HSE06 predicts that Mg3MoP4 in Pmn21 (-1% uniaxial strain along [100]) has a volume per atom of 23.5 Å3/atom.
LDA predicts that tetragonal Pd3Ge in I4/mcm has a volume per atom of 14.3 Å3/atom.
LDA gives trigonal AlB2P2Sb in P3m1 a volume per atom of 16.2 Å3/atom.
MACE-MPA-0 (machine-learned potential) predicts that triclinic Cu4Sn2S2TeSe3 in P1 has a volume per atom of 23.6 Å3/atom.
PBEsol gives tetragonal TiCu2Ge in P4/mmm a volume per atom of 13.3 Å3/atom.
r2SCAN gives tetragonal Ag2HgSnSe4 in I-42m a volume per atom of 28.2 Å3/atom. In experiments on Ag2HgSnSe4 (Pmn21), the volume is 27.13 Å³/atom (diffraction).
PBEsol gives tetragonal indium antimonide (InSb) in I41/amd a volume per atom of 26.2 Å3/atom. In the lab, InSb (F-43m) shows a volume of 33.85 Å³/atom (diffraction).
r2SCAN predicts that CuGaSe2 in P3m1 has a volume per atom of 22.1 Å3/atom. Measurements on CuGaSe2 (I-42d) find a volume of 21.76 Å³/atom (293 K, diffraction).
MS0 predicts that hexagonal Sc2ZrAl6 in P6/mmm has a volume per atom of 18.3 Å3/atom.
r2SCAN predicts that NaMgSb in F-43m has a volume per atom of 27.8 Å3/atom. In experiments on NaMgSb (P4/nmm), the volume is 27.57 Å³/atom (diffraction).
r2SCAN gives Ca3PBr3 in Pm-3m a volume per atom of 28.8 Å3/atom.
LDA gives triclinic CsSnTe3 in P-1 a volume per atom of 38.5 Å3/atom.
r2SCAN predicts that BaSr5SSe3Te2 in Cm has a volume per atom of 33.5 Å3/atom.
r2SCAN gives In2PBi in I-42d a volume per atom of 31.4 Å3/atom.
PBEsol gives tetragonal Ba2SrInC in P4/mmm a volume per atom of 32.9 Å3/atom.
r2SCAN gives SrAl2Zn2Ga2 in R-3m a volume per atom of 19.7 Å3/atom.
r2SCAN+D4 gives cubic copper(I) tetracyanoborate (CuBC4N4) in P-43m a volume per atom of 15.5 Å3/atom.
r2SCAN predicts that tetragonal Mg2HgZnSe4 in P-4m2 has a volume per atom of 26.1 Å3/atom.
PET-OMat-S (machine-learned potential) gives monoclinic CdZn3SSe3 in Cm a volume per atom of 24.2 Å3/atom.
r2SCAN predicts that MoRu2Al in P4/mmm has a volume per atom of 13.9 Å3/atom.
r2SCAN+D3(BJ) predicts that tetragonal Zr4Al in I4/m has a volume per atom of 21.3 Å3/atom.
MACE-MPA-0 (machine-learned potential) gives monoclinic Sn2Sb2Te3Se2 in Cm a volume per atom of 32.9 Å3/atom.
SevenNet-0 (machine-learned potential) gives monoclinic Hf2CuPdAl2 in C2/m a volume per atom of 16.6 Å3/atom.
PET-OMat-S (machine-learned potential) predicts that tetragonal gallium phosphate (GaPO4) in I-4 has a volume per atom of 15.6 Å3/atom. As measured, GaPO4 (P3121) has a volume of 12.74 Å³/atom (293 K, diffraction).